Calculated properties

With LDA, we obtain for monoclinic ZrHf₂S₆ in C2/m ((001) biaxial strain, ε = -1%) a hole eff. mass (directional harmonic avg.) of 0.592 m₀.
With r²SCAN+D3(BJ), we obtain for Zr2TiSSe5 in Cm (+2% uniaxial strain along [010]) an a-axis length of 13.75 Å, a b-axis length of 3.765 Å, a unit cell dimension c of 8.726 Å, a mass density of 5.020 g cm⁻³, a mean nearest-neighbour distance of 2.579 Å and a shortest S nearest-neighbour distance of 2.425 Å.
With PBEsol, we obtain for trigonal lithium hexafluorozirconate ((0001) biaxial strain, ε = -1%) (remark: doubtful) a CBM effective mass of 4.41 m₀.
Calculations on trigonal TiSiC₂ in P3m1 (uniaxial strain ε = -3% along [0001]) with HSE06 yield a calculated E_g (direct) of 2.288 eV.
Calculations on tetragonal CuLaSrO₄ in I4mm with r²SCAN yield an enthalpy of formation of -2.48 eV atom⁻¹.
With PBEsol, we obtain for In2NP in P3m1 a V/N of 20.0 Å3/atom.
Calculations on rhombohedral AsAlNP in R3m with PBE yield a lowest Γ-point phonon frequency excluding acoustic modes (imaginary reported as negative) of 118.3 1/cm.
Calculations on Hf2N2S in P63/mmc (-1.5% biaxial strain in the (0001) plane) with HSE06@PBE yield a calculated E_g (direct) of 3.134 eV.
With PBE, we obtain for a sheet of NbWSe4 a WF of 5.38 eV.
Calculations on monoclinic ordered Sn₀.₅Ge₀.₅Sb₂Se₄ in Cm ((010) biaxial strain, ε = -1.5%) with PBEsol yield a V/N of 26.1 Å3/atom.
Calculations on 3C-silicon carbide ((111) biaxial strain, ε = +2%) with PBEsol yield a lowest Γ-point phonon frequency excluding acoustic modes (imaginary reported as negative) of 745.3 1/cm, a direction-averaged optical dielectric constant of 7.183, an orientationally averaged refractive index in the long-wavelength limit of 2.680 and a refractive index difference n_e − n_o of -0.037. In experiments on unstrained SiC (3C, F-43m), the electronic permittivity is 6.52. In experiments on unstrained SiC (3C, zincblende, F-43m), the refractive index is 2.7 (298 K). In experiments on unstrained SiC (hexagonal (synthetic moissanite), P63mc), the size of the birefringence is 0.043 (single crystal, at 589 nm).
With SevenNet-l3i5 (machine-learned potential), we obtain for RuPdSi2 in P21 a bulk modulus of 213 GPa.
With MACE-MPA-0 (machine-learned potential), we obtain for trigonal cadmium germanium nitride in P3m1 ((101̄0) biaxial strain, ε = +2%) a V/N of 14.3 Å3/atom.
Calculations on orthorhombic NiPtFeCo in Pmmm with LDA (VWN) yield a total magnetic moment per atom of 1.37 μB per atom. Experimentally, Fe0.25Co0.25Ni0.25Pt0.25 (alloy, Fm-3m) has a saturation moment per atom of 1.464 μB (magnetization isotherm at 50 K).
Calculations on hexagonal Al₇Li in P6̄m2 with LDA yield a near-Fermi-level density of states (DOS, window half-width ≈ 0.2 eV) of 0.378 states/eV per atom.
With optB88-vdW, we obtain for tetragonal Zr₂BiNaO₆ in P4/mmm (remark: doubtful) a hole eff. mass (directional harmonic avg.) of 1.733 m₀.
Calculations on face-centered cubic hafnium with LAK yield a near-Fermi-level density of states (DOS, window half-width ≈ 0.2 eV) of 1.202 states/eV per atom, a mean Fermi speed of 4.535 10⁵ m/s, an orientationally averaged unscreened plasma frequency of 5.489 eV and a directionally averaged resistivity–mean free path product of 8.294 10⁻¹⁶ Ω m².
With PBEsol, we obtain for tetragonal ordered Sr₀.₅Ca₀.₅GaHF₄ in I4/mmm ((100) biaxial strain, ε = -1%) a unit cell dimension c of 6.548 Å, a mass density of 3.818 g cm⁻³, a mean nearest-neighbour distance of 1.914 Å, a shortest F nearest-neighbour distance of 1.925 Å, a d_max from F to its first coordination shell of 1.928 Å and an ε_⊥ (normal to the (100) plane) of 0.621 %.
Calculations on tetragonal ordered PbGe₀.₅Si₀.₅O₄ in I4̄ with AM05 yield a calculated electronic band gap of 0.00 eV.
With MACE-MPA-0 (machine-learned potential), we obtain for tetragonal NbTiBa₂O₆ in P4/mmm (at p = 10 GPa) (remark: without LO-TO splitting) an ω_max(Γ) of 545 1/cm.
With rev-vdW-DF2, we obtain for trigonal GeBiSb₃Te₇ in P3m1 ((0001) plane strained biaxially by +3%, remaining dimensions unchanged) a calculated E_g (direct) of 0.183 eV.
With PBE, we obtain for tetragonal Ni₃Ta₄Ti in I4/mcm an a-axis length of 10.01 Å and a unit cell dimension c of 4.847 Å.
Calculations on trigonal ordered Hg₀.₂₅Cd₀.₇₅S₀.₅Te₀.₅ in P3m1 with PET-OMat-S (machine-learned potential) yield an enthalpy of formation of -0.39 eV atom⁻¹.
Calculations on trigonal ordered Hg₀.₂₅Zn₀.₇₅S in P3m1 ((0001) plane strained biaxially by +1.5%, remaining dimensions unchanged) with PBE (remark: without LO-TO splitting) yield an ω_max(Γ) of 310 1/cm.